Ga2Se2Te [I4_1md], under uniaxial strain of +0.5% in the [001] direction by AM05 -> volume 29.1 A^3/atom; vs observed: unstrained Ga2Se2Te (I41md): volume = 28.26 Å³/atom (diffraction)
half-Heusler YPdSb [F-43m] by r²SCAN -> cell length a 6.577 angstrom, D_calc 7.402 g/cc, ⟨dNN⟩ 2.848 angstrom, d_min(Pd–first shell) 2.848 angstrom, d_max from Pd to its first coordination shell 2.848 angstrom; vs observed: a = 6.497 Å (MgAgAs type (half-Heusler))
RuAl5 [P-3m1] by HSE12s -> calculated band-gap energy 0.00 eV
KScTe2 [R-3m] by GGA-PBEsol -> volume 31.3 A^3/atom
Be4SeO7 [F-43m] by LDA (remark: doubtful: the gap is so narrow that the bands may be crossed or inverted) -> calculated band-gap energy 0.10 eV
BeCuAgSnTe4 [I-4] by MS1 -> DOS within ~0.4 eV of EF 0.205 states/eV per atom
TaCo2Cu [Immm] by GGA-PBEsol -> volume 12.0 A^3/atom
HfTiWSi6 [P2] by r²SCAN -> total EPC strength λ 0.255, electron MFP at room temperature 14.68 nm
CdSiN2 [I-42d] by GGA-PBEsol (remark: without LO-TO splitting) -> highest-frequency Γ mode without LO–TO splitting 895 cm^-1
cubic TaC, +3% axial strain along [111] at fixed cross-section by GGA-PBEsol -> wavenumber of the lowest-lying optical phonon at the Brillouin zone centre (negative if imaginary) 521.4 cm^-1
CsNaGe2H6 [Pm] by GGA-PBEsol -> electron effective mass m* 0.54 mₑ
Fe2P-type Pt2Ge [P-62m] by HSE -> volume 15.3 A^3/atom
Pt3Ag [I4/mmm] by r²SCAN -> ρab (phonon-limited, 300 K) 20.18 μΩ-cm, phonon-limited resistivity along the c axis at room temperature 31.07 μΩ-cm, total EPC strength λ 0.627, electron MFP at room temperature 5.700 nm
Co3Ga2B2 [Cmmm], on the lattice of Co3Al2B2 by LDA -> DOS within ~0.2 eV of EF 0.652 states/eV per atom
Cs3OI [Pm-3m] by GGA-PBEsol -> D_calc 4.589 g/cc, ⟨dNN⟩ 3.145 angstrom, cell length a 5.809 angstrom, mean distance between the cesium site and the 2 closest atoms 2.904 angstrom
RbCrS2 [R3m], +2% biaxial strain parallel to (10-10), zero out-of-plane strain by MS-PBEl -> largest atomic spin magnetic moment 3.076 Bohr magnetons, strain energy Es 6.607 meV atom⁻¹, ⟨σ∥⟩ (tension positive) 2.406 GPa